Computed values

FeB-type manganese monoboride (#62) by SevenNet-l3i5 (machine-learned potential) → volume 9 Å3/atom; vs expt.: volume 8.58 Å³/atom (diffraction)
V5Ru4Co (P4/mmm) by r²SCAN → electronic DOS in a window of about ±0.2 eV centered on the Fermi energy 0.888 states/eV per atom, spin polarization near the Fermi level 69.65 %, highest spin magnetic moment among all atomic sites 1.506 Bohr magnetons
CdMgSe₂ (#122) by HSE06 → bulk modulus B0 50 GPa
Ga₄In₂S₃Se₂Te (#8), +3% shear strain between [010] and [001] by HSE06+D3 → calculated smallest direct gap 1.974 eV, E_strain 0.787 meV atom⁻¹, shear stress component 0.309 GPa
ZrGe (zirconium monogermanide) (#216) by r²SCAN → formation energy per atom 0.1 eV per atom
AlO (Imm2), -2% biaxial strain in the (010) plane by vdW-DF2 → CBM effective mass 0.82 m_e
ZnTe (P6422) by GW (G₀W₀@r²SCAN) → calculated bandgap 1.4 eV; vs expt.: ZnTe (F-43m): band gap 2.26 eV (298 K)
CoPd₂PtTe₆ (#148) by SOGGA → electronic DOS in a window of about ±0.2 eV centered on the Fermi energy 0.471 states/eV per atom
CeCuHf₂N₄ (#63), +2.4% biaxial strain in the (001) plane by HSE06 → calculated bandgap 0.0 eV
AlMg₂Zn (#6) by r²SCAN → electronic DOS in a window of about ±0.4 eV centered on the Fermi energy 0.320 states/eV per atom
C₂NY₆ (#12), -1.5% biaxial strain in the (010) plane by SevenNet-l3i5 (machine-learned potential) → E_strain 4.482 meV atom⁻¹, average in-plane stress (tensile positive) -2.160 GPa
Pd2Ni (Pnma), spins ferromagnetic by r²SCAN → electronic DOS in a window of about ±0.4 eV centered on the Fermi energy 1.103 states/eV per atom, spin polarization near the Fermi level -62.27 %, highest spin magnetic moment among all atomic sites 0.987 Bohr magnetons
Ag₂SeTe₂ (#12) by LDA (VWN) → electronic DOS in a window of about ±0.2 eV centered on the Fermi energy 0.552 states/eV per atom
FeGaIr₂PdTi₂Zn (#24), -1.2% uniaxial strain along [100] by PBEsol → volume 14 Å3/atom
CTi₃ (#62) by LDA (remark: doubtful: it includes the strain energy of another functional's geometry) → formation energy per atom -0.4 eV per atom
GaIr₇ (#225) by HSE06 (remark: doubtful: it includes the strain energy of another functional's geometry) → formation energy per atom -0.1 eV per atom
Ni₂Pd (#164), +0.75% biaxial strain in the (0001) plane by PBEsol → relative change in the (0001) interplanar spacing -0.549 %
Ag₂SSnTe₃Zn (#8) by r²SCAN → formation energy per atom -0.3 eV per atom
Ge₂InMg₃Pd₂Ru (#38) by HSE06 → calculated bandgap 0.0 eV
Ru2CoPt4Al (P4/mmm) by PET-OMat-S (machine-learned potential) (remark: not the ground state) → bulk modulus B0 221 GPa
C₅Hf₃MoV (#8), on the lattice of Ti3VMoC5 by PBEsol → electronic DOS in a window of about ±0.2 eV centered on the Fermi energy 0.276 states/eV per atom
monoclinic tungsten trioxide (#14), +0.5% biaxial strain in the (010) plane by HSE06 → calculated smallest direct gap 2.648 eV; vs expt.: unstrained WO3 (P21/c): smallest direct gap 3.5 eV (direct optical gap, photoelectrochemical)
AlNiTcTi (#216), on the lattice of TiTcPtAl by WC → total magnetic moment per atom 0.0 μB per atom
CaS₃Sn₂ (#139) by r²SCAN → calculated bandgap 0.4 eV